First-principles data

We ran r2SCAN+D4 on MgIn2SeSTe2 (P1) (remark: doubtful: it includes the strain energy of another functional's geometry) and found that its ΔEf is -0.79 eV atom⁻¹.

We ran HISS on a (100) film of Cd2HgTe3 (about 14 Å thick ({11-20} on the underlying hexagonal axes), with S for the outermost Te) and found that its calculated direct band gap is 1.919 eV.

When NbNiSi (P4/nmm, #129) is calculated with PBEsol, the min. optical phonon freq. at Γ (imag. as negative) is 148.7 1/cm.

We ran LDA on Zn₃Mo₂O₉ (P2₁/m, #11) (remark: doubtful: it includes the strain energy of another functional's geometry) and found that its ΔEf is -2.13 eV atom⁻¹.

We ran r2SCAN on the point defect Si_C (site 5 of 5) in ordered Ta₀.₂Nb₁.₈C (P3m1, #156) (dopant: Si, 20%) and found that its DOS within ~0.4 eV of EF is 0.479 states/eV per atom.

We ran r2SCAN+rVV10+SOC on the (112̄0) surface of LaPdSi (P6₃/mmc, #194) (4.2 Å slab) and found that its surface energy per unit area is 1.51 J/m2.

When BiSeO (I4/mmm) is calculated with HSE06, the calculated widest gap in the density of states around EF is 1.042 eV and the calculated HOMO-LUMO gap is 1.042 eV.

We ran SCAN+rVV10 on a sheet of CdI₂ (cadmium iodide) (R3̄m, #166) (4 ML) and found that its ionisation energy is 6.65 eV.

When ordered ZrBr₁.₅Cl₀.₅I₂ (P1, #1) is calculated with r2SCAN0 (remark: doubtful: it includes the strain energy of another functional's geometry), the mixing enthalpy with respect to C2/c ZrBr₂I₂ and C2/c ZrCl₂I₂ is 0.350 meV per atom.

We ran r2SCAN on the point defect Pb_Sn in Pt₉ZnSn₂ (P4/mmm, #123) (1 in every 8 substituted) and found that its substitution energy E_sub is 1.10 eV.

We ran PBEsol on a (100) film of Ba₂MgF₆ (thickness ≈ 8 Å, indices referred to the ordered cell, H substituted for the outermost F) and found that its electron affinity χ is 1.31 eV.

We ran PBEsol on the (100) surface of ZrNbGa (I4/mmm, #139) (7.6 Å slab) and found that its surface energy per unit area is 2.28 J/m2.

When HfGe2 (Cmcm) is calculated with r2SCAN, the cell volume per atom is 17.8 Å^3/atom. Measurements on it find a volume of 18.03 Å³/atom (diffraction).

When Zr3Au3Cu2 (P-62m) is calculated with SevenNet-l3i5 (machine-learned potential) (remark: doubtful: it relaxed to a cell whose proportions differ from the given one's by over 8%; without LO-TO splitting), the highest-frequency Γ mode without LO–TO splitting is 218 1/cm.

We ran r2SCAN on the (10-10) surface of CdZn2S2Se (P63mc) (10.3 Å film) and found that its ionisation energy is 6.02 eV.

We ran HSE06 on Mn substituting for Si in CdI2-type SiS2 (P-3m1) (1 in 9) (remark: doubtful: it includes the strain energy of another functional's geometry) and found that its substitution energy E_sub is 0.09 eV.